DFT results

trigonal ordered Sn₀.₂₅Si₀.₇₅ [P3m1, no. 156]
functional: DFT-PBE
arithmetic mean of the Voigt and Reuss shear moduli: 44.03 GPa
polycrystalline Young's modulus (Hill): 108.6 GPa
elastic modulus C11: 129.3 GPa
elastic modulus C12: 40.63 GPa
elastic modulus C13: 27.70 GPa
elastic modulus C33: 162.0 GPa

rhombohedral C1 N1 V1 W1 [R3m, no. 160]
functional: PW91
average volume per atom: 10.0 Å3/atom

orthorhombic ordered Hf₀.₅Zr₀.₅N [Pmma, no. 51]
functional: PET-MAD-S 1.6 (machine-learned potential)
E − E(C2/m ordering): 3.468 meV per atom

tetragonal In1 P1 Pt5 [P4/mmm, no. 123], +1% isotropic strain within the (110) plane
functional: DFT-PBE
average volume per atom: 16.3 Å3/atom

tetragonal lead titanate [P4mm, no. 99], [001] axis strained uniaxially by -1.6%
functional: PET-OMat-S (machine-learned potential)
remark: without LO-TO splitting
ω_max(Γ): 747 cm⁻¹
measured: unstrained PbTiO3 (tetragonal perovskite, P4mm): highest zone-centre phonon 626.8 cm⁻¹ (ceramic, 300 K, unpolarised Raman)

wurtzite gallium nitride, (0001)-plane biaxial strain: +2%, cell clamped out of plane
functional: PBE0@PBE
computed lowest direct bandgap: 3.521 eV
measured: unstrained GaN (wurtzite, P63mc): band gap 3.42 eV

tetragonal Co6 Ga2 Mn3 Si1 [I4/mmm, no. 139], -1% isotropic strain within the (001) plane
functional: DFT-PBEsol
out-of-plane strain ε_⊥ for the (001) orientation: 1.311 %

ScAlO3 [R32], -1.5% biaxial strain in the (11-20) plane
functional: MACE-MPA-0+D3(BJ) (machine-learned potential)
energy relative to the unstrained structure: 5.170 meV per atom
⟨σ_∥⟩ (tension positive): -5.567 GPa

rock-salt SrTe [Fm-3m], +1.6% biaxial strain in the (001) plane, other dimensions held
functional: DFT-r2SCAN
directional harmonic mean hole mass ⟨1/m_h*⟩⁻¹: 0.394 m_0
energy relative to the unstrained structure: 5.056 meV per atom
⟨σ_∥⟩ (tension positive): 1.349 GPa

hexagonal Hf3 Pt1 [P6₃/mmc, no. 194]
functional: DFT (LDA)
DOS within ~0.2 eV of E_F: 1.048 states/eV per atom

Cu3Au3Sn2 [P-6m2]
functional: optB86b-vdW
DOS within ~0.2 eV of E_F: 0.267 states/eV per atom

cubic F6 Rb2 Te1 [Fm3̄m, no. 225]
functional: PBE0@PBE
computed lowest direct bandgap: 6.231 eV